DFT results

Compound; Space group; System; Method; Result; experiment
BaIn₂Te₄; No. 97; element: Ba; PET-OMAD, harmonic (on a structure that the potential relaxed and DFT didn't); "minimum optical mode frequency at Γ from a machine-learning force field (MLFF, imaginary modes negative) 32 cm-1; highest zone-centre mode wavenumber from an ML force field neglecting LO/TO splitting 188 cm-1; lowest phonon frequency at cell-doubling wavevectors from a machine-learning potential (negative if imaginary) 24 cm-1; MLIP minimum phonon frequency ω_min (negative if imaginary, otherwise 0) 0 cm-1; maximum phonon frequency (machine-learning potential) 189 cm-1; average phonon frequency from a machine-learning interatomic potential 91 cm-1"; -
Li₃AlAs₂; No. 72; -; r2SCAN; average volume per atom 17.8 Å³ per atom; -
ZnGaAsTe; No. 9; -; r2SCAN+rVV10; formation energy -0.43 eV atom⁻¹; -
Si₆B₂As₄O₂₁; No. 143; -; r2SCAN; "density ρ 2.88 g/cm3; decomposition energy ΔEd (compound minus competing phases) 46 meV per atom; E_coh 5.75 eV atom⁻¹"; -
K₃TlF₄; No. 160; -; DD-r2SCANH with spin-orbit coupling; calculated bandgap 6.39 eV; -
BiO(IO₃) (bismuthyl iodate); No. 29; -; r2SCAN+rVV10; "density ρ 7.52 g/cm3; decomposition energy ΔEd (compound minus competing phases) -45 meV per atom; E_coh 3.43 eV atom⁻¹"; -
LiGaRh4O8; F-43m; -; Boltzmann equation in r2SCAN; "r2SCAN BTE coherent share of κ_lat at 300 K 0.0 %; isotropic average of the lattice thermal conductivity at 300 K at the r2SCAN level 56.2 W/m-K; max/min LTC anisotropy at 300 K (DFT-r2SCAN + BTE) 1.00; lowest directional κL at 300 K (r2SCAN, phonon BTE) 56.17 W/m-K; average relative linewidth ⟨Γ/ω⟩ at 300 K from the r2SCAN phonon Boltzmann equation 0.6 %"; -
BaGa₂Se₂S₂; No. 66; -; r2SCAN; "density ρ 4.26 g/cm3; decomposition energy ΔEd (compound minus competing phases) 9 meV per atom; E_coh 4.00 eV atom⁻¹"; -
AsTeI; No. 156; -; optB86b-vdW; average volume per atom 31.6 Å³ per atom; -
LuSF; P213; -; r2SCAN; "shear modulus 43 GPa; Young's modulus E 112 GPa"; -
Tl₃BaInI₆; No. 161; -; r2SCAN+rVV10; "density ρ 5.76 g/cm3; decomposition energy ΔEd (compound minus competing phases) 86 meV per atom; E_coh 2.85 eV atom⁻¹"; -
La₃InAl₂H₁₈; No. 147; temperature: 300, bands: hse06, carriers: holes, doping: 19; strained cells' stresses (r2SCAN); longitudinal (P-wave) modulus fed into AMSET 115 GPa; -
Li₂PtSi; No. 216; -; r2SCAN; "density ρ 7.78 g/cm3; E_coh 4.08 eV atom⁻¹; DOS at EF 0.32 per eV per atom"; -
YbTh; No. 123; -; r2SCAN+rVV10; calculated bandgap 0.00 eV; -
NaSrHg2; P4/nmm; -; r2SCAN; formation energy -0.41 eV atom⁻¹; -
Ac₃InN; No. 221; -; PBEsol; "density ρ 9.15 g/cm3; DOS at EF 0.47 per eV per atom"; -
ThBeSiC₂; No. 156; wavelength: 633, thickness: 10; r2SCAN; "CIELAB chroma C*ab 8; integrated solar absorptance A_sol of an optically flat surface 48 %; visible light transmission (VLT) at 10 nm film thickness 33 %; spectral bandwidth of optical hyperbolicity 0.53 eV; reflectivity difference ΔR between polarisations at λ = 633 nm 12 points"; -
MoH₂ (molybdenum dihydride); No. 186; -; r2SCAN; "density ρ 7.79 g/cm3; decomposition energy ΔEd (compound minus competing phases) 66 meV per atom; DOS at EF 0.27 per eV per atom"; -
NaNbO₃ (sodium metaniobate); No. 160; -; HSE06; calculated bandgap 3.73 eV; NaNbO3 (Pbcm): band gap 3.4 eV (photoconductivity)
ScOBr (scandium oxide bromide); No. 63; -; r2SCAN+rVV10; average volume per atom 21.2 Å³ per atom; ScOBr (Pmmn): volume 20.36 Å³/atom (293 K, diffraction)
NaBaHg₂Sn₂; No. 187; -; PBE; net magnetization 0.00 μ_B/atom; -
Cs₂SnSe₃; No. 12; -; r2SCAN+rVV10; average volume per atom 39.3 Å³ per atom; volume 41.20 Å³/atom (diffraction)
HgNbO₃; No. 147; -; r2SCAN+rVV10; me* 1.04 m0; -
Ti₃CdN; No. 221; -; PBEsol; average volume per atom 14.1 Å³ per atom; -